Calculated properties

Fe<sub>5</sub>Co<sub>6</sub>Pt<sub>2</sub>Cu intermetallic (P4mm) by EAM (force field) (remark: without LO-TO splitting) → top optical phonon 294 cm-1
HfSTe, sheet, +0.5% biaxial strain in its plane by GGA-PBEsol (remark: without LO-TO splitting) → top optical phonon 291 cm-1
α-LiAlO2 (R-3m) by PET-OMAD-S+D3(BJ) (machine-learned potential) → volume 7.8 Å³/atom; vs measured: LiAlO2 (P41212): volume = 10.52 Å³/atom (diffraction)
SBT (SrBi<sub>2</sub>Ta<sub>2</sub>O<sub>9</sub>) (I4/mmm), -2% biaxial strain in the (001) plane by r²SCAN → strain normal to the (001) plane 2.139 %
lithium bismuth bromide (LiBiBr<sub>4</sub>), two-dimensional structure, -0.5% biaxial strain in its plane by GGA-PBEsol → electron affinity 4.48 eV
indium aluminum phosphide (InAl<sub>2</sub>P<sub>3</sub>) (P3m1), +2.4% shear strain between [0001] and [1-100] by GGA-PBE → mean electron mass 0.37 m_e
NiFe (Pm-3m) by optB88-vdW → density of states within about 0.2 eV of the Fermi level 1.514 states/eV per atom, mean Fermi velocity 2.457 10⁵ m/s, spin polarisation near the Fermi level -83.09 %, largest spin moment on one atom 2.641 μB; vs measured: Fe0.5Ni0.5 (alloy, Fm-3m): ordered moment = 2.54 μB (single crystal, for Fe, 300 K, disordered, neutron scattering)
ScInSiGeO7 (P1), +2.4% biaxial strain in the (001) plane, other dimensions held by GGA-PBEsol → mean distance to the nearest neighbour 1.776 Å, shortest distance from In to its first shell of neighbours 2.101 Å, longest distance from In to its first shell of neighbours 2.362 Å